DFT results

- Rb2NbCl6 [Fm-3m]: OFR2 density of electronic states g(E) within roughly 0.4 eV on either side of the Fermi level 0.813 states/eV per atom
- GaIrSrBa(11-20) surface [R3m], film 8.7 angstroms in thickness: HSEsol+SOC density of electronic states g(E) within roughly 0.2 eV on either side of the Fermi level 0.569 states/eV per atom
- AlRu6Ti5(001) surface [Immm], film 19.3 angstroms in thickness: PBEsol surface formation energy 2.9 J m-2
- Ti5InBi2 [C2/c], neutral In-on-Bi antisite, 32-atom cell: r2SCAN mean outward NN displacement Δr around the defect -0.042 angstrom, maximum host-atom displacement 0.068 angstrom
- SiSn [I-4m2], Ge substituting for Sn (next to 4 Sn), 10% Ge: r²SCAN+D3(BJ)-ATM density of electronic states g(E) within roughly 0.4 eV on either side of the Fermi level 0.049 states/eV per atom
- Mg2Y2Cu [Ibam]: PBEsol bulk modulus K 49 GPa
- EuCuGa3 [I4mm], (100) surface, 6.3 Å film: PBEsol (remark: not the ground state) work function 3.9 eV
- RhScAs(10-10) surface [P-62m], film 5.7 angstroms in thickness: HSE03 density of electronic states g(E) within roughly 0.2 eV on either side of the Fermi level 0.429 states/eV per atom
- Co4FeZr [F-43m], neutral vacancy on the Fe sublattice (VFe), 24-atom supercell, elemental reference states: PBEsol formation enthalpy 2.0 eV
- SnAg14Ge [Amm2]: r2SCAN a-axis length 9.476 angstrom, unit-cell edge length b 5.964 angstrom, lattice constant c 10.07 angstrom
- Pb4MgSe5 [C2/m]: r²SCAN+rVV10+SOC calculated direct band gap 0.647 eV
- La2MnRh4Ge3 [P-4m2], neutral La vacancy, 30-atom cell, from the pure elements: r²SCAN+rVV10 (remark: not the ground state; doubtful: it includes the strain energy of another functional's geometry) formation enthalpy 4.5 eV
- CdCu2SiS4 [Pmn2_1], Au atom occupying a Si lattice site (AuSi), 1/4 substitution: optPBE-vdW calculated maximum bandgap in the neighbourhood of the Fermi energy 0.885 eV, calculated highest occupied to lowest unoccupied eigenvalue gap 0.000 eV [measured: undoped CdCu2SiS4 (orthorhombic, Pmn21): band gap 2.45 eV]
- GaPdLa(10-10) surface [P-62m], film 12.4 angstroms in thickness: PBEsol surface formation energy 1.2 J m-2
- MnNiZn6 [P4/mmm], neutral Zn vacancy (site 2 of 2), 32-atom cell: r²SCAN+rVV10 density of electronic states g(E) within roughly 0.4 eV on either side of the Fermi level 0.358 states/eV per atom, spin polarization ratio near the Fermi energy -13.90 %, net magnetic moment of the simulation cell (spin only) 13.61 μB, largest local magnetic moment (spin contribution) 3.647 μB
- Al2NbTa2, (100)-oriented film, ~14 Å thick, indexed on the ordered crystal's axes, outermost Al replaced by In: rMS-RPBEl density of electronic states g(E) within roughly 0.2 eV on either side of the Fermi level 0.551 states/eV per atom
- Ir2MnHf [Fm-3m], neutral vacancy on the Hf sublattice (VHf), 32-atom supercell, elemental reference states: PBEsol formation enthalpy 4.5 eV
- CdPbI4 [C2/m], In atom occupying a Cd lattice site (InCd), 1/6 substitution: vdW-DF-cx ΔE_sub 0.4 eV
- SnGeSe2 [P2_1/c], atomically thin sheet, 2-layer: rVV10 VBM depth below vacuum 4.7 eV
- KRbSe5 [Cm]: r²SCAN+D3(BJ) harmonic average of the effective mass of holes over crystal directions 0.464 m_0
- Rb5KAsBi [P3m1]: r2SCAN heat of formation -0.4 eV/atom
- Al4NAs3 [C2], neutral Al vacancy (next to 4 As), 48-atom cell: r2SCAN density of electronic states g(E) within roughly 0.4 eV on either side of the Fermi level 0.132 states/eV per atom
- Sc2Te3 [Immm], (010) surface, 8.7 Å film: HISS calculated E_gap 1.7 eV
- BiSeI [P21/m]: HSE06+D3 calculated E_gap 1.9 eV [measured: BiSeI (Pnma): band gap 1.29 eV (powder, diffuse reflectance)]